Calculated properties

hexagonal MnCoGe (space group P6₃/mmc, No. 194), +1.5% uniaxial strain along [11-20] by PBEsol (remark: without LO-TO splitting) -> ω_max(Γ) 299 cm⁻¹
LaNaSeTe (space group R-3m, No. 166) by PBEsol (remark: without LO-TO splitting) -> ω_max(Γ) 184 cm⁻¹
HfSnSe₂Te₂ (space group P-3m1, No. 164), -1.2% uniaxial strain along [0001] by rev-vdW-DF2 (remark: without LO-TO splitting) -> ω_max(Γ) 232 cm⁻¹
CuAlSnS₄ (space group I-4, No. 82) by r2SCAN (remark: without LO-TO splitting) -> ω_max(Γ) 430 cm⁻¹
BeTe (space group F-43m), +6.75% shear strain between [110] and [001] by PBEsol (remark: without LO-TO splitting) -> ω_max(Γ) 488 cm⁻¹ [expt.: BeTe (F-43m): highest zone-centre phonon 461 cm⁻¹ (film, Raman scattering)]
YPt₂Zn₃ (space group Imm2, No. 44) by MACE-MPA-0 (machine-learned potential) (remark: without LO-TO splitting) -> ω_max(Γ) 263 cm⁻¹
WMoIrCo (space group Pmmm, No. 47), +2.4% biaxial strain in the (001) plane by r2SCAN (remark: without LO-TO splitting) -> ω_max(Γ) 205 cm⁻¹
Na₂Li₂CaP₂ (space group R-3m, No. 166), -2.4% uniaxial strain along [1-100] by r2SCAN (remark: without LO-TO splitting) -> ω_max(Γ) 439 cm⁻¹
NbRh3 (space group Pm-3m), +3% biaxial strain in the (110) plane, other dimensions held by HSE12 (remark: without LO-TO splitting) -> ω_max(Γ) 231 cm⁻¹
CoNiGeSi₃ (space group R3m, No. 160), +0.8% uniaxial strain along [0001] by PBEsol (remark: without LO-TO splitting) -> ω_max(Γ) 367 cm⁻¹
AgNCO (space group Cmcm), +1% biaxial strain in the (100) plane by LDA (remark: doubtful: it relaxed to a cell whose proportions differ from the given one's by over 8%; without LO-TO splitting) -> ω_max(Γ) 2178 cm⁻¹
SC16 gallium(III) arsenide by GFN1-xTB (tight binding) (remark: without LO-TO splitting) -> ω_max(Γ) 230 cm⁻¹ [expt.: GaAs (F-43m): highest zone-centre phonon 267.5 cm⁻¹ (zone-centre TO phonon)]
ordered PtS₀.₇₅Se₁.₂₅ (space group P3m1, No. 156), +1% biaxial strain in the (0001) plane by rVV10 (remark: without LO-TO splitting) -> ω_max(Γ) 287 cm⁻¹
B₅N₃PAs (space group Imm2, No. 44), at 2 GPa by r2SCAN (remark: without LO-TO splitting) -> ω_max(Γ) 1045 cm⁻¹
ZrAs₂O₆F₂ (space group P-3m1, No. 164) by HSE06+D3 (remark: without LO-TO splitting) -> ω_max(Γ) 1047 cm⁻¹
YAu (space group Cmcm, No. 63) by HSEsol (remark: without LO-TO splitting) -> ω_max(Γ) 160 cm⁻¹
YPdP (space group F-43m, No. 216) by PET-MAD-S 1.6+D3(BJ) (machine-learned potential) (remark: without LO-TO splitting) -> ω_max(Γ) 206 cm⁻¹
NbIr (space group P4/mmm), -1.6% biaxial strain in the (110) plane by PBEsol (remark: without LO-TO splitting) -> ω_max(Γ) 215 cm⁻¹
MgAg₂SiTe₄ (space group I-42m, No. 121), -1% biaxial strain in the (100) plane by MACE-MPA-0 (machine-learned potential) (remark: without LO-TO splitting) -> ω_max(Γ) 317 cm⁻¹
ordered Mg₀.₅Hg₀.₂₅Zn₀.₂₅Te (space group Pmm2, No. 25) by r2SCAN (remark: without LO-TO splitting) -> ω_max(Γ) 262 cm⁻¹
CsBrF2 (space group Pnnm), +0.5% biaxial strain in the (010) plane by r2SCAN (remark: without LO-TO splitting) -> ω_max(Γ) 449 cm⁻¹
NbH (space group Cccm) by PET-OMAD-S (machine-learned potential) (remark: without LO-TO splitting) -> ω_max(Γ) 1575 cm⁻¹
NbMo₅Pt₂ (space group P-4m2, No. 115) by PBEsol (remark: without LO-TO splitting) -> ω_max(Γ) 318 cm⁻¹
Al₄N₃P (space group P3m1, No. 156), at 3 GPa by MACE-MPA-0 (machine-learned potential) (remark: without LO-TO splitting) -> ω_max(Γ) 757 cm⁻¹
MgCu2SnSe4 (space group I-4), +4.5% shear strain between [110] and [001] by r2SCAN (remark: without LO-TO splitting) -> ω_max(Γ) 286 cm⁻¹
ordered Cs₀.₅Rb₀.₅In₀.₅Ga₀.₅O₂ (space group I-4, No. 82), at 6 GPa by r2SCAN (remark: without LO-TO splitting) -> ω_max(Γ) 768 cm⁻¹
BaCaSn₃O₈ (space group Cm, No. 8) by PBEsol (remark: without LO-TO splitting) -> ω_max(Γ) 609 cm⁻¹
Rh3Ru (space group Pm-3m) by PET-OMat-S (machine-learned potential) (remark: without LO-TO splitting) -> ω_max(Γ) 201 cm⁻¹
IrCuAl2 (space group P-6m2) by PBEsol (remark: without LO-TO splitting) -> ω_max(Γ) 349 cm⁻¹
ordered In₀.₂₅Al₀.₇₅As₀.₂₅Sb₀.₇₅ (space group Cm, No. 8) by PBEsol (remark: without LO-TO splitting) -> ω_max(Γ) 344 cm⁻¹
VGeO₄ (space group I-4, No. 82), -2% uniaxial strain along [001] by HISS (remark: without LO-TO splitting) -> ω_max(Γ) 1024 cm⁻¹
AgHg2AlTe4 (space group I-42m) by HSE06 (remark: without LO-TO splitting) -> ω_max(Γ) 300 cm⁻¹